| Formula | Symmetry | experiment | Functional | Remark | Result |
|---|---|---|---|---|---|
| TaSbO4 | Pnna | TaSbO4 (stibiotantalite, Pna21): density 7.53 g/cm³; TaSbO4 (Pna21): band gap 3.7 eV (powder, diffuse reflectance) | DFT-HSE06 | - | computed direct band gap 4.16 eV; D_calc 7.41 g/cm3; energy above the convex hull of competing phases -25 meV atom⁻¹ |
| barium bromate | Fdd2, #43 | - | DFT-HSE06 | - | computed direct band gap 6.21 eV |
| Ag2MgSiS4 | Pc, #7 | - | DFT-HSE06 | - | computed direct band gap 3.28 eV; computed E_g^SOC 3.14 eV |
| AuInO2 | P63/mmc, #194 | - | DFT-r2SCAN | - | computed direct band gap 1.38 eV |
| FeSnSbO6 | P-31c, #163 | - | DFT-HSE06 | - | computed direct band gap 3.54 eV; D_calc 6.42 g/cm3; energy above the convex hull of competing phases 126 meV atom⁻¹ |
| Y3WO7 | C2221, #20 | - | DFT-HSE06 | - | computed direct band gap 1.38 eV; computed E_g^SOC 1.34 eV |
| Zr2TiO6 | P42/mnm, #136 | - | DFT-HSE06 | - | computed direct band gap 4.29 eV |
| BaGa4O7 | C2/c | - | DFT-HSE06 | - | computed direct band gap 4.25 eV; computed E_g^SOC 4.25 eV; D_calc 4.85 g/cm3; energy above the convex hull of competing phases -8 meV atom⁻¹ |
| Ca6PbO8 | Fm-3m | - | DFT-HSE06 | - | computed direct band gap 3.56 eV; computed E_g^SOC 3.46 eV; D_calc 4.34 g/cm3; energy above the convex hull of competing phases 14 meV atom⁻¹ |
| Y6Bi17WO36 | P1, #1 | - | DFT-HSE06 | - | computed direct band gap 1.14 eV |
| Rb2Pd(BrO3)6 | R-3 | - | DFT-HSE06 | - | computed direct band gap 3.45 eV |
| Sb2Se2S | Pnma, #62 | Sb2Se2S (alloy, Pnma): band gap 1.25 eV (nanostructure, optical absorption) | DFT-HSE06 | - | computed direct band gap 1.72 eV |
| Li3CuNb8O22 | P1, #1 | - | r2SCANh | - | computed direct band gap 2.72 eV; computed E_g^SOC 2.66 eV; D_calc 4.75 g/cm3; energy above the convex hull of competing phases 48 meV atom⁻¹ |
| post-perovskite CaPtO3 | - | - | DFT-HSE06 | - | computed direct band gap 3.22 eV; computed E_g^SOC 3.15 eV |
| Tl2CdSnTe4 | I-42m, #121 | - | DFT-HSE06 | - | computed direct band gap 0.91 eV |
| tetragonal TmAgTe2 | - | - | DFT-HSE06 | 4f levels left out | computed direct band gap 1.44 eV |